DFT results

r2SCAN+rVV10 run on chalcopyrite InAlAs2 finished: D_calc = 4.81 g/cm^3, ΔE vs. competing phases = 0 meV/atom, cohesive energy of the solid = 3.61 eV atom⁻¹
HSE06 run on Mg7H12F2 [Cm] finished: ΔEf = -0.67 eV atom⁻¹
r2SCAN+rVV10 run on LaLuO2Te [#129] finished: ΔEf = -3.24 eV atom⁻¹
PBEsol run on Ca3Ag2ZnPb3 [P-6m2] finished: ΔEf = -0.37 eV atom⁻¹
HSE06 run on BiAuS2 [Fd-3m] finished: calculated direct gap Eg^dir = 1.36 eV
r2SCAN run on LiNbAl2 [#139] finished: highest Γ-point phonon frequency without LO–TO splitting = 434 cm⁻¹, wavenumber of the softest optical phonon = 207 cm⁻¹, RMS phonon frequency = 271 cm⁻¹
time-dependent r2SCAN run on perovskite-type LaRh3B finished: energy of the dominant peak in the electron energy-loss spectrum from time-dependent DFT = 29.7 eV
HSE06+D3 run on HfAsI [#59] finished: calculated energy gap = 0.05 eV
r2SCAN, for the best-conducting or the mean polarisation run on Sc3PdC4 [#71] finished: first plasmon energy Ep (best-conducting or mean polarisation) = 12.64 eV
r2SCAN run on Ca2RhAg [#225] finished: ΔEf = -0.30 eV atom⁻¹
r2SCAN run on TlBaLaF6 [P-6] finished: average volume per atom = 17.0 Å³/atom
r2SCAN+rVV10 run on KCaMg3Bi3 [#174] finished: D_calc = 4.47 g/cm^3, ΔE vs. competing phases = 290 meV/atom, cohesive energy of the solid = 2.41 eV atom⁻¹
r2SCAN+rVV10 run on zinc oxalate [#14] finished: static relative permittivity = 10.0
r2SCAN run on BiSI [Pnma] finished: electron effective mass m* = 0.52 m_e
HSE06 run on ScMgCuP2 [#156] finished: calculated energy gap = 0.25 eV
r2SCAN+rVV10 run on hexagonal ZIS [#156] finished: average volume per atom = 22.5 Å³/atom; vs observed: ZnIn2S4 (R3m): volume 22.90 Å³/atom (diffraction)
r2SCAN+rVV10 run on KAsP2S6 [P21] finished: maximum thickness-extensional electromechanical coupling k_t² = 6.3 %, d33,max = 14.5 pC/N, maximum longitudinal piezoelectric constant e33 = 0.61 C/m2, largest thin-film transverse piezoelectric coefficient e31,f = 0.34 C/m2, maximum longitudinal piezoelectric voltage coefficient = 116.4 mV m/N, maximum energy harvesting figure of merit e31,f²/ε = 1.4 GPa
r2SCAN+rVV10 run on Rb2Ge2Si2O7 [#164] finished: D_calc = 4.00 g/cm^3, ΔE vs. competing phases = -21 meV/atom, cohesive energy of the solid = 5.43 eV atom⁻¹
r2SCAN run on Cd2ZnTeO6 [#14] finished: electronic contribution to the dielectric constant from r2SCAN = 4.47
r2SCAN+rVV10 run on NaZnPS4 [#82] finished: net magnetic moment μ = 0.00 μ_B/atom
phonons at Γ and the response to a field (r2SCAN+rVV10) run on HgZn4Te5 [Imm2], temperature: 300, bands: hse06, carriers: electrons, doping: 19 finished: total (electronic + ionic) dielectric constant passed to AMSET = 12.1, effective polar optical phonon energy = 17 meV
r2SCAN+rVV10 run on zirconium tritelluride [#11] finished: total solar absorptance of a smooth, flat surface = 57 %, Q_LSP (−ε′/ε″) at 633 nm = 0.00, 633 nm reflectivity = 40 %
an independent-particle absorption spectrum (r2SCAN+rVV10, shifted to HSE06's gap) run on AsSeI [P21/c] finished: theoretical maximum solar cell efficiency for a film 100 nm thick = 13.9 %, birefringence at 589 nm = 1.124, index of refraction at 589 nm = 3.67, calculated optical absorption edge minus bandgap = 0.10 eV
r2SCAN+rVV10 with independent particles and HSE06's gap, at long wavelengths run on SbTeCl [#156] finished: zero-frequency birefringence at the independent-particle level = 0.371, static refractive index in the independent-particle approximation = 3.20
PBEsol run on AlTh3Br3 [#221] finished: net magnetic moment μ = 0.00 μ_B/atom
r2SCAN+rVV10 run on KLiSiF6 [#163] finished: D_calc = 2.62 g/cm^3, ΔE vs. competing phases = 20 meV/atom, cohesive energy of the solid = 4.83 eV atom⁻¹
PBEsol, quasi-harmonic to first order run on Tm2ZnGa3 [P3m1] finished: mean linear CTE (300–1000 K, PBEsol) = 15.7 ppm/°C, average linear thermal expansion coefficient at room temperature (PBEsol) = 15.2 ppm/°C, average Grüneisen parameter at room temperature (PBEsol) = 1.76, αV BT (300 K, PBEsol) = 3.78 MPa/K
HSE06, on the structure from r2SCAN+rVV10 run on Au2Se [R-3m] finished: electronic contribution to the relative permittivity at the HSE06 level = 7.74
r2SCAN+rVV10 run on magnesium fluoride [#12] finished: static relative permittivity = 4.2; vs observed: MgF2 (phase not stated): static permittivity 5.5 (at radar frequencies)
r2SCAN run on ScRh2B2C [#139] finished: calculated energy gap = 0.00 eV
r2SCAN with independent particles and HSE06's gap, where absorption reaches 1 per μm run on K3Hg6Sn4F23 [#12] (remark: by direct transitions alone, 0.14 eV above the indirect gap) finished: threshold energy hν for an absorption coefficient of 1 per micron = 3.61 eV
r2SCAN+rVV10 run on K2SiTe3 [C2/m] finished: ΔEf = -0.76 eV atom⁻¹